At the DFT (r2SCAN) level, LuNiGe₂ (space group Cmcm) shows a mean absorption of a small sphere in water from 700 to 1350 nm of 6.6 μm² per μm³ and a mean absorption of a small sphere in water from 400 to 700 nm of 15.1 μm² per μm³. According to DFT (r2SCAN), NaLiNb2O6 (space group P-31c) has a highest vibration at Γ, without the longitudinal shift of 827 cm⁻¹, a strongest Raman line between 120 and 400 cm⁻¹ of 272 cm⁻¹, a scattering efficiency of the strongest Raman line between 120 and 400 cm⁻¹ of 89.5 10⁻⁹ per cm and steradian, a scattering efficiency of all the Raman lines between 120 and 400 cm⁻¹, longitudinal ones aside of 314.0 10⁻⁹ per cm and steradian and a share of the strongest Raman line between 120 and 400 cm⁻¹ in the spectrum's area of 9 %. At the DFT (r2SCAN) level, Li₅Ir₂GaSi₂ (space group R3̄m) shows a lowest optical vibration of 41 cm⁻¹, a highest vibration at Γ, without the longitudinal shift of 524 cm⁻¹ and a root-mean-square frequency of the vibrations of 307 cm⁻¹. According to DFT (r2SCAN), Nd2Zr2O7 (space group Fd-3m) has a formation energy of -3.7 eV/atom. Measurements on it find a formation enthalpy of -967.24 kcal/mol (298 K). According to G0W0 from r²SCAN, HgCdSiTe₄ (space group Pc) has a least direct gap by G0W0 from r2SCAN of 1.61 eV. According to DFT (r2SCAN), PtSnSe (space group Pca2₁) has a density of 10.35 g/cm³, an energy above competing phases of -105 meV/atom and a cohesive energy of 4.46 eV/atom. At the DFT (r2SCAN) level, BaTlGa (space group P6₃mc) shows a calculated band gap of 0.0 eV. According to DFT (PBEsol), ThNi₂Si₂ (space group I4/mmm) has a formation energy of -0.9 eV/atom. According to mBJ, zinc-blende InSb (space group F4̄3m) has a calculated excess of the least direct gap over the band gap in mBJ of 0.00 eV. According to DFT (r2SCAN), YAuSi (space group P63/mmc) has a density of 8.40 g/cm³, a cohesive energy of 4.99 eV/atom and a states at Fermi level of 0.44 per eV per atom. According to DFT (PBEsol), Ni₂BeSi₂ (space group P3̄m1) has a volume of 11 Å³/atom. At the DFT (r2SCAN) level, HfSn₂ (space group P6₂22) shows a formation energy of -0.3 eV/atom. According to r²SCAN+rVV10, Ba₁₃Sn₈Si₆As₂₂ (space group I4̄2m) has a density of 5.29 g/cm³, an energy above competing phases of -10 meV/atom and a cohesive energy of 3.98 eV/atom. According to DFT (r2SCAN), ZnCl₂ (space group Pna2₁) has a volume of 26 Å³/atom. Experiment gives ZnCl2 (P21/c) a volume of 25.33 Å³/atom (diffraction). At the hybrid DFT (HSE06) level, Li₂ZnGeS₄ (space group Pmn2₁) shows a calculated band gap of 3.4 eV. Experiment gives Li2ZnGeS4 (β, monoclinic, Pc) a band gap of 3.49 eV. At the DFT (r2SCAN) level, K₄P₃H₇ (space group R3) shows a formation energy of -0.3 eV/atom. At the DFT (r2SCAN) level, Na₄AlGe (space group P3̄m1) shows a density of 1.56 g/cm³, an energy above competing phases of 69 meV/atom and a states at Fermi level of 0.39 per eV per atom. According to Boltzmann equation in PET-MAD, on a structure that the potential relaxed and DFT didn't, TaON (space group Pca2₁) (temperature: 300) has a share of the lattice thermal conductivity that is tunnelling between modes at 300 K by the Boltzmann equation in a learned potential of 5 %, a share of the heat-carrying phonons' scattering that is by four-phonon collisions at 300 K by the Boltzmann equation in a learned potential of 4 % and a free path beyond which half of the heat is carried at 300 K by the Boltzmann equation in a learned potential of 15.8 nm. At the r²SCAN, from the Fermi surface level, epsilon-TiH2 (space group I4/mmm) shows a mean plasma frequency of 3.28 eV. At the DFT (PBEsol) level, BaCo₂Ga₉ (space group P6/mmm) shows a resistivity at 300 K of 22 μΩ cm. According to r²SCAN+rVV10, MAX-phase Ti₂GaN has a formation energy of -1.4 eV/atom. At the DFT (r2SCAN) level, BaNb2O6 (space group Pbam) shows a magnetic moment of 0.0 μB/atom. At the r²SCAN+D4 level, monoclinic N₂O₄ shows a formation energy of -0.2 eV/atom. At the DFT (r2SCAN) level, TiAlB₄ (space group P6/mmm) shows a resistivity at 300 K of 11 μΩ cm. According to r²SCAN+rVV10, La₂CoN₃ (space group Immm) has a largest atomic moment of 1.50 μB, a magnetisation of 0.28 T, a size of the spin polarisation at Fermi level of 69 % and a lead of parallel spins over the best other order of 7.9 meV per magnetic atom. According to PBEsol, for one domain at 0 K, RbNa2TbCl6 (space group R3) has a size of the longitudinal piezoelectric coefficient d along c of 14.9 pC/N. At the a calculation of effective masses (r²SCAN on HSE06's structure, without spin-orbit coupling) level, pyrite-type CdS₂ shows a hole mass in the lightest direction of 0.58 mₑ, a hole mass in the heaviest direction of 0.58 mₑ, a holes' distance to the next band at their edge of 0.00 eV, an electrons' least distance to the next band, among the states near their edge of 0.67 eV and a least vertical distance from the holes' band to the next, near its edge, in r2SCAN of 0.00 eV. According to DFT (PBEsol), CaGa₇ (space group Fm3̄m) has a formation energy of -0.1 eV/atom. According to DFT (r2SCAN), KNa₂B₃O₆ (space group Cc) has a density of 2.46 g/cm³, an energy above competing phases of 16 meV/atom and a cohesive energy of 5.65 eV/atom. According to DFT (r2SCAN), LiTbMo₂O₈ (space group C2) has a density of 5.47 g/cm³. At the r²SCAN+rVV10 level, K₂VMo₅S₆ (space group Pm) shows a formation energy of -0.9 eV/atom. According to DFT (r2SCAN), Li₄MgPdHg₂ (space group I4/mmm) has a magnetic moment of 0.0 μB/atom.